C2H5Cd2N5O8S2 (P-1): theory against experiment

Volume: expt.: 10.57 Å³/atom (293 K, diffraction) | calculated: r²SCAN+rVV10 10.35 Å³/atom